First-principles data

Bi3SbTe6 (space group Cm, No. 8), 2D sheet, 3 layers thick by PBEsol+D3 (remark: doubtful) => electron affinity 4.39 eV
α-GeSe, 2D sheet, 3 layers thick by rev-vdW-DF2 => electron affinity 3.82 eV [measured: GeSe (Pnma): electron affinity 4.27 eV (ionisation energy less the band gap)]
TlNaF2 (space group R-3m, No. 166), (11-20) surface plane, 3.5 Å thick film by HSE06@PBE => electron affinity 1.63 eV
Mo4Se7S, 2D sheet by DFT (PBE) (remark: doubtful) => electron affinity 3.70 eV
GaPO4 (space group I-4, No. 82), (100) surface plane, 9.9 Å thick film by DFT (PBE) => electron affinity 5.15 eV
BaSeO3 (space group P21/m, No. 11), (100) surface plane, 8.9 Å thick film by DFT (PBE) => electron affinity 0.95 eV
BiSbSeTe2 (space group R3m), sheet, 3 layers by DFT-LDA (remark: doubtful) => electron affinity 4.56 eV
ScGaAlN3 (space group P3m1, No. 156), (11-20) surface plane, 6.4 Å thick film by DFT (PBE) => electron affinity 2.68 eV
Bi4Sb2Te7S2, sheet by HSE06@PBE => electron affinity 4.31 eV
MnBi2Te4, 2D sheet by DFT (PBE) => electron affinity 3.21 eV
AgBiCl4, 2D sheet by LAK => electron affinity 4.36 eV
B1 ZnO, (001) surface plane, 17.1 Å thick film by DFT (PBE) => electron affinity 4.21 eV [measured: ZnO (P63mc): electron affinity 4.17 eV (from conduction band minimum versus vacuum)]
NaSbTe2 (space group P3m1, No. 156), (11-20) surface plane, 7.8 Å thick film by DFT (PBEsol) (remark: doubtful: the cells may differ in a second way, such as a distortion that only some of them made, so their differences needn't come from the stated change) => electron affinity 4.18 eV
6H-CdI2 (space group P-3m1, No. 164), 2D sheet, 2 layers thick by r²SCAN+rVV10 => electron affinity 3.87 eV
BaCdAsF (space group P4/nmm), (100) surface, 6.6 Å film by DFT (PBEsol) => electron affinity 2.95 eV
WSSe (space group P-3m1), sheet, 1 layer by PBE+D3(BJ) (remark: doubtful) => electron affinity 3.98 eV
HInO2 (space group Pmn21, No. 31), (100) surface plane, 6.7 Å thick film by PW91 => electron affinity 4.87 eV
m-ZrO2, (001) surface plane, 10.6 Å thick film by DFT (PBE) => electron affinity 3.19 eV [measured: ZrO2 (phase not stated): electron affinity 2.4 eV]
SnSiO4 (space group Cmmm, No. 65), (010) surface plane, 16.1 Å thick film by r2SCAN meta-GGA => electron affinity 5.26 eV
Cd2AsCl (space group P3m1, No. 156), (11-20) surface plane, 8.9 Å thick film by revPBE+D3(BJ) => electron affinity 4.20 eV
Sc4InN5 (space group C2/m, No. 12), (110) surface plane, 12.1 Å thick film by DFT (PBEsol) => electron affinity 3.04 eV
Si3Ge2Sn (space group P3m1), (11-20) surface, 4.0 Å film, hydrogen-capped by DFT (PBE) => electron affinity 2.91 eV
alpha-CuInSe2, (110) surface plane, 4.1 Å thick film by r2SCAN meta-GGA => electron affinity 3.85 eV [measured: CuInSe2 (I-42d): electron affinity 4.6 eV]
beta-Sn3N4 (space group P63/m), (0001) surface, 6.9 Å film by DFT-LDA => electron affinity 5.91 eV